DFT results

| formula | space group | theory | shear modulus [GPa] | E [GPa] | experimental value |
|---|---|---|---|---|---|
| MgAs$_2$ | I4$_1$22, tetragonal | r2SCAN+rVV10 | 20 | 52 | - |
| Y2O3 | P42/nmc | r²SCAN | 53 | 139 | Y2O3 (Ia-3): shear modulus = 66.3 GPa (single crystal, 295 K, Brillouin spectroscopy), Young's modulus = 174 GPa (ceramic) |
| LaBe$_3$H$_9$ | P1, triclinic | r²SCAN | 22 | 55 | - |
| Ti$_3$Al$_7$ | P$\bar{4}$m2, tetragonal | r²SCAN | 89 | 212 | - |
| CsPrO$_2$ | P6$_3$/mmc, hexagonal | r²SCAN | 35 | 91 | - |
| K$_2$Ti$_4$O$_9$ | C2/m, monoclinic | r2SCAN+rVV10 | 41 | 106 | - |
| Rb$_2$CdO$_2$ | P2$_1$/c, monoclinic | r²SCAN | 15 | 40 | - |
| CaCuMnO$_4$ | Pmc2$_1$, orthorhombic | r2SCAN+U | 63 | 167 | - |
| orthorhombic perovskite NdScO$_3$ | - | r²SCAN | 88 | 227 | - |
| CuI | Pnma, orthorhombic | r²SCAN | 16 | 39 | - |
| BiScSnO6 | P321 | r2SCAN+rVV10 | 76 | 198 | - |
| Sr$_2$Pd$_3$H$_9$ | P4/mmm, tetragonal | r²SCAN | 36 | 95 | - |
| Co$_2$P$_2$O$_7$ | P2$_1$/c, monoclinic | r2SCAN+U | 56 | 144 | - |
| Ta$_4$Re$_3$Pd | P4/mmm, tetragonal | r²SCAN | 115 | 303 | - |
| La$_{11}$Se$_{12}$S$_4$ | P$\bar{4}$, tetragonal | GGA-PBEsol | 35 | 89 | - |
| Cu5CdSi8O20(OH)4 | P1 | r2SCAN+U+rVV10 | 28 | 73 | - |